crystal & space group & functional & result & experimental value \\
\hline
Ga₂TeSe₂ & I4₁md, no. 109 & r2SCAN and r2SCAN+rVV10 & no 2.568; refractive index for polarisation parallel to the c-axis 2.478 & - \\
SrNiO₃ (strontium nickelate) & P6₃mc, no. 186 & r²SCAN & no 2.122; refractive index for polarisation parallel to the c-axis 2.829 & - \\
ZnAl₂Se₄ (zinc aluminum selenide) & I4̄, no. 82 & r²SCAN & no 2.373; refractive index for polarisation parallel to the c-axis 2.377 & - \\
Ba2MoO5 & I4mm & r²SCAN & no 1.884; refractive index for polarisation parallel to the c-axis 1.787 & - \\
CaInAlF₆ & P312, no. 149 & r²SCAN & no 1.524; refractive index for polarisation parallel to the c-axis 1.513 & - \\
AlO(OH) (aluminium oxyhydroxide) & Cmc2₁, no. 36 & r2SCAN and r2SCAN+rVV10 & refractive index for light polarized along the a axis 1.641; refractive index for polarisation parallel to the b-axis 1.659; refractive index for polarisation parallel to the c-axis 1.668 & refractive index 1.652 (at 589 nm, middle principal value, optical mineralogy), refractive index 1.646 (at 589 nm, least principal value, optical mineralogy) \\
ordered MgTe₀.₇₅S₀.₂₅ & Pmn2₁, no. 31 & r2SCAN and r2SCAN+rVV10 & refractive index for light polarized along the a axis 2.173; refractive index for polarisation parallel to the b-axis 2.178; refractive index for polarisation parallel to the c-axis 2.203 & - \\
HgB₄O₇ (mercury tetraborate) & Pmn2₁, no. 31 & r²SCAN & refractive index for light polarized along the a axis 1.982; refractive index for polarisation parallel to the b-axis 2.005; refractive index for polarisation parallel to the c-axis 1.996 & - \\
Ba₂MgAs₂ & Cmc2₁, no. 36 & r2SCAN and r2SCAN+rVV10 & refractive index for light polarized along the a axis 2.850; refractive index for polarisation parallel to the b-axis 2.773; refractive index for polarisation parallel to the c-axis 2.873 & - \\
CaTa4O11 & P6322 & r²SCAN & no 2.158; refractive index for polarisation parallel to the c-axis 2.215 & - \\
W₃Se₂S₄ & P3m1, no. 156 & r2SCAN and r2SCAN+rVV10 & no 3.656; refractive index for polarisation parallel to the c-axis 2.251 & - \\
TeO₃ (tellurium trioxide) & P6₃22, no. 182 & r²SCAN & no 2.207; refractive index for polarisation parallel to the c-axis 2.259 & - \\